PET-OMAD-S (machine-learned potential) predicts that CoAl7 in P2/m ((001) plane strained biaxially by +1.5%) has a V/N of 15 Å^3/atom. PBEsol gives MnCoAl2 in P4/mmm a D(E) averaged from about 0.2 eV below to about 0.2 eV above E_F of 0.659 states/eV per atom, an average band velocity magnitude at E_F of 2.996 10⁵ m/s, a spin polarization near the Fermi level of -65.83 % and a largest local magnetic moment (spin contribution) of 1.587 μ_B. WC predicts that beta′-AgZn in Pm-3m (+1% uniaxial strain along [111]) has a D(E) averaged from about 0.2 eV below to about 0.2 eV above E_F of 0.251 states/eV per atom and an average band velocity magnitude at E_F of 14.01 10⁵ m/s. RPBE gives Cs2BrI in P4/mmm an elastic modulus C33 of 19.27 GPa and an elastic modulus C44 of 0.51 GPa. LAK gives a 2D form of HgTaSeS2 an E_vac − E_CBM of 4.4 eV. PBEsol predicts that Be4MnZn in F-43m has a D(E) averaged from about 0.2 eV below to about 0.2 eV above E_F of 0.313 states/eV per atom, a spin polarization near the Fermi level of -63.38 % and a largest local magnetic moment (spin contribution) of 2.472 μ_B. GFN1-xTB (tight binding) predicts that In2PAs in P-4m2 ((100) biaxial strain, ε_∥ = +2%, ε_⊥ = 0) has a lowest Γ-point phonon frequency excluding acoustic modes (imaginary reported as negative) of 45.64 1/cm. PBEsol predicts that a sheet of HfSSe has a calculated min. direct gap of 1.524 eV. PBEsol gives CdHgZn2Se4 in P3m1 (P3m1 order with 10% unlike pairs) an E − E(P3m1 order, 20% unlike pairs) of 0.434 meV/atom. PBE0@PBE gives wurtzite CdTe (remark: doubtful: differences from other cells or methods may come from unequal k-meshes, smearings or other settings) a calculated band-gap energy of 2.0 eV. When CdTe (P63mc) is measured, the band gap is 1.47 eV (film, UV-Vis absorption). PBE gives CrPtTe4 in P2/m (remark: doubtful: it includes the strain energy of another functional's geometry) a formation energy from the elements of -0.3 eV per atom. PBE gives Zr6GaSn in P-6m2 a V/N of 22 Å^3/atom. HSE06 gives Ca2Mg4PBi3 in P3m1 a calculated min. direct gap of 1.051 eV. revPBE predicts that CoAg in P-6m2 (magnetic moments reversed on every other (0001) plane) has a V/N of 15 Å^3/atom. PBEsol predicts that Ti2NbTa2C5 in R3m (-1% uniaxial strain along [0001]) has a V/N of 11 Å^3/atom. PBE+SOC predicts that Ti3TaNb4Ru8 in P4mm (8 GPa) has a D(E) averaged from about 0.4 eV below to about 0.4 eV above E_F of 0.759 states/eV per atom.